Co3O2(BO3) [P2/m] by r2SCAN+U -> site magnetic moment (max.) 3.05 μB, net magnetization 1.10 T [expt.: Co3O2(BO3) (Pbam): ordered moment 3.8 μB (for Co, the largest of four cobalt sites, at a low temperature, by neutron diffraction)]
KPd2F5 [Imma] by DFT (r2SCAN) -> site magnetic moment (max.) 1.36 μB, net magnetization 0.00 T, FM stabilisation energy against the most favourable competing order -7 meV per magnetic atom
ZrFe4P2 [P42/mnm] by r2SCAN+rVV10 -> site magnetic moment (max.) 2.44 μB, net magnetization 1.21 T, absolute value of the spin polarization at EF 42 %, FM stabilisation energy against the most favourable competing order 41 meV per magnetic atom
La2CoMoO6 [P21/c] by r2SCAN+U -> site magnetic moment (max.) 2.59 μB, net magnetization 0.00 T, FM stabilisation energy against the most favourable competing order -14 meV per magnetic atom
KO2 [Immm] by hybrid DFT (HSE06) -> site magnetic moment (max.) 0.31 μB, net magnetization 0.00 T, FM stabilisation energy against the most favourable competing order -1 meV per magnetic atom
Ni7O8 [P-1] by r2SCAN+U -> site magnetic moment (max.) 1.65 μB, net magnetization 0.00 T, FM stabilisation energy against the most favourable competing order -69 meV per magnetic atom
BaRh3O6 [Cmcm] by r2SCAN+rVV10 (remark: the magnetic order is undecided) -> site magnetic moment (max.) 0.18 μB, net magnetization 0.00 T, absolute value of the spin polarization at EF 0.0 %, FM stabilisation energy against the most favourable competing order 0.0 meV per magnetic atom
Sc2Fe3Os [P63/mmc] by DFT (r2SCAN) -> site magnetic moment (max.) 2.60 μB, net magnetization 0.78 T, absolute value of the spin polarization at EF 4 %, FM stabilisation energy against the most favourable competing order 27 meV per magnetic atom
K2WF7 [P21] by r2SCAN+U (remark: the magnetic order is undecided) -> site magnetic moment (max.) 0.48 μB, net magnetization 0.06 T, FM stabilisation energy against the most favourable competing order 0.0 meV per magnetic atom
CsKFe2S4 [C2] by DFT (r2SCAN) -> site magnetic moment (max.) 3.48 μB, net magnetization 0.00 T, FM stabilisation energy against the most favourable competing order -394 meV per magnetic atom
Co2CrCl7 [Cmcm] by DFT (PBE) -> site magnetic moment (max.) 2.61 μB, net magnetization 0.00 T, FM stabilisation energy against the most favourable competing order -76 meV per magnetic atom
Ba2CrRuO6 [P-3m1] by DFT (r2SCAN) -> site magnetic moment (max.) 2.16 μB, net magnetization 0.00 T, FM stabilisation energy against the most favourable competing order -301 meV per magnetic atom
Cu2ZnTcO6 [P1] by DFT (r2SCAN) (remark: the magnetic order is undecided) -> site magnetic moment (max.) 0.49 μB, net magnetization 0.00 T, FM stabilisation energy against the most favourable competing order -1 meV per magnetic atom
Ta2VGe6 [C222] by DFT (r2SCAN) -> site magnetic moment (max.) 0.85 μB, net magnetization 0.00 T, absolute value of the spin polarization at EF 0.0 %, FM stabilisation energy against the most favourable competing order -15 meV per magnetic atom
RbRuO3 [R-3] by DFT (r2SCAN) -> site magnetic moment (max.) 1.36 μB, net magnetization 0.00 T, FM stabilisation energy against the most favourable competing order -229 meV per magnetic atom
Ba2TiNbO6 [Fm-3m] by DFT (r2SCAN) (remark: the magnetic order is undecided) -> site magnetic moment (max.) 0.10 μB, net magnetization 0.02 T, absolute value of the spin polarization at EF 5 %, FM stabilisation energy against the most favourable competing order 1 meV per magnetic atom
Sr2FeRuO6 [P-1] by r2SCAN+U -> site magnetic moment (max.) 3.92 μB, net magnetization 0.00 T, FM stabilisation energy against the most favourable competing order -67 meV per magnetic atom
Ba3FeN3 [P63/m] by r2SCAN+rVV10 -> site magnetic moment (max.) 1.55 μB, net magnetization 0.00 T, FM stabilisation energy against the most favourable competing order -55 meV per magnetic atom
Ag3CrO4 [Amm2] by r2SCAN+U -> site magnetic moment (max.) 0.89 μB, net magnetization 0.10 T, FM stabilisation energy against the most favourable competing order 33 meV per magnetic atom
KMnVO4 [Cmcm] by r2SCAN+U -> site magnetic moment (max.) 4.12 μB, net magnetization 0.00 T, FM stabilisation energy against the most favourable competing order -5 meV per magnetic atom
Eu2Lu4Al5 [I4/mmm] by DFT (r2SCAN) -> site magnetic moment (max.) 6.98 μB, net magnetization 0.66 T, absolute value of the spin polarization at EF 6 %, FM stabilisation energy against the most favourable competing order 0.0 meV per magnetic atom
SrFeSiO4 [Cc] by r2SCAN+U -> site magnetic moment (max.) 3.31 μB, net magnetization 0.00 T, FM stabilisation energy against the most favourable competing order -3 meV per magnetic atom
TiFeAl [Ama2] by DFT (r2SCAN) -> site magnetic moment (max.) 2.35 μB, net magnetization 0.29 T, absolute value of the spin polarization at EF 5 %
KMnAs [P4/nmm] by DFT (PBE) -> site magnetic moment (max.) 3.63 μB, net magnetization 0.00 T, FM stabilisation energy against the most favourable competing order -320.9 meV per magnetic atom [expt.: ordered moment 4.03 μB (for Mn, at 14 K, by neutron diffraction)]